formula; symmetry; system; theory; remark; result; experiment
Heusler Co2MnGa; Fm-3m; V substituting for Co, 1 in 16; PBEsol; doubtful; substitutional energy 0.46 eV; -
Ta3MoAsP3; Amm2; neutral As interstitial, 24-atom cell, from the pure elements; HSE06; doubtful: it includes the strain energy of another functional's geometry; defect formation energy 6.85 eV; -
InAg6Al; P4/mmm; -; TPSS; -; computed band-gap energy 0.00 eV; -
Sr2MgCu3As4; P-4m2; Al-for-As substitution (site 2 of 3), site fraction 1/16; r²SCAN; -; density of states N(E) averaged over approximately E_F ± 0.4 eV 0.178 states/eV per atom; -
Nb2IrPd(110) surface; P4/mmm; slab thickness = 6.0 Å; PET-MAD-S 1.6 (machine-learned potential); -; E_surf 2.46 J/m2; -
ZnPS3; -; neutral missing S atom (site 2 of 3) in a sheet, 30-atom supercell, referenced to the pure elements; MACE-MPA-0+D3(BJ) (machine-learned potential); -; defect formation energy 1.46 eV; -
PtPd3In4; R3; Cu-for-Pd substitution, site fraction 1/12; r2SCAN+rVV10; doubtful: it includes the strain energy of another functional's geometry; substitutional energy 1.16 eV; -
Pd2Te3Se; P21; neutral Pd vacancy (next to 2 Se and 4 Te), 24-atom cell, from the pure elements; vdW-DF-C09; doubtful: it includes the strain energy of another functional's geometry; defect formation energy 1.09 eV; -
La2BiS; R-3m; -; PBEsol; -; K_0 67 GPa; -
In8Te3Se4S; Pm; -; r2SCAN+D3(BJ); -; "computed max. energy gap near E_F 0.782 eV; computed HOMO-LUMO gap 0.782 eV"; -
V2AlC MAX phase; P6_3/mmc; O-for-C substitution, site fraction 1/8; OFR2; -; density of states N(E) averaged over approximately E_F ± 0.4 eV 0.585 states/eV per atom; -
Ca2ScCu9(100) surface; C2/m; slab thickness = 4.1 Å; HSE06; -; WF 3.17 eV; -
Co3Si7; Im-3m; Ge-for-Si substitution (4-fold site), site fraction 1/28; r²SCAN; -; substitutional energy 0.40 eV; -
Sn6Sb2TeSe3; P-1; -; optPBE-vdW; -; density of states N(E) averaged over approximately E_F ± 0.4 eV 0.493 states/eV per atom; -
HfCr2Al5; C2/m; Nb-for-Hf substitution, site fraction 1/4; vdW-DF2; doubtful: it includes the strain energy of another functional's geometry; substitutional energy -1.55 eV; -
Ba2Au5Sb2As; P-4m2; -; PBEsol; -; atomic volume 25.5 Å³/atom; -
Sr2CrNbO6; C2/m; N-for-O substitution (5-fold site), site fraction 1/18; HSE06; "not the ground state; doubtful: it includes the strain energy of another functional's geometry"; substitutional energy 4.99 eV; -
GaAl5N6; Amm2; neutral N vacancy (site 2 of 6), 48-atom cell, from the pure elements; PBEsol; -; defect formation energy 5.42 eV; -
CaZrSi2O7; C2; -; HSE06+BSE; -; "exciton binding energy (lowest direct state) 1.373 eV; energy of the lowest optically active exciton 5.436 eV; n at 589 nm including e–h interaction 1.858"; refractive index = 1.736 (gittinsite, at 589 nm)
CuCdAlTe3; Cm; -; LDA; -; "computed max. energy gap near E_F 0.434 eV; computed HOMO-LUMO gap 0.434 eV"; -
Li2ZnSiS4(100) surface; I-4; slab thickness = 11.1 Å; r2SCAN+D4; -; ionization potential 6.57 eV; -
MgCdZn4S6; R3; neutral missing Cd atom, calculated in a cell of 48 atoms; MGGAC; -; "total magnetic moment per cell 1.994 μB; largest on-site spin moment 0.248 μB"; -
Mg3Cd3Zn2Se8; P-4; neutral missing Cd atom (site 2 of 2), 32-atom supercell, referenced to the pure elements; r2SCAN+D4; doubtful: it includes the strain energy of another functional's geometry; defect formation energy 4.00 eV; -
CrAuSe4; P2/m; neutral missing Se atom (next to 2 Cr and 1 Se), 24-atom supercell, referenced to the pure elements; BEEF-vdW; doubtful: it includes the strain energy of another functional's geometry; defect formation energy 1.01 eV; -
La2Cu2O5; Pbam; (010) surface, 10.4 Å film; MACE-MPA-0 (machine-learned potential); -; E_surf 0.48 J/m2; -
SrYIr4; F-43m; La-for-Sr substitution, site fraction 1/4; SevenNet-l3i5 (machine-learned potential); -; substitutional energy -1.40 eV; -
LaTiO3; R-3c; -; r²SCAN; -; density of states N(E) averaged over approximately E_F ± 0.4 eV 0.481 states/eV per atom; -
YPdGe2(010) surface; P2_1/m; slab thickness = 8.5 Å; r2SCAN+D3(BJ)-ATM; -; E_surf 1.09 J/m2; -
FrCrSe2; R3m; (11-20) surface, 3.9 Å film; r²SCAN; -; largest on-site spin moment 3.252 μB; -
Sr3AlO; Pm-3m; -; BLYP; -; density of states N(E) averaged over approximately E_F ± 0.4 eV 0.712 states/eV per atom; -
MgGeN2(110) surface; I-42d; slab thickness = 10.0 Å; HSE06; -; computed band-gap energy 3.15 eV; MgGeN2 (Pna21): band gap = 4.28 eV (film, optical transmittance)
Ir2Cu2S3O3; Cm; -; LDA; doubtful: it includes the strain energy of another functional's geometry; E_form -0.57 eV atom⁻¹; -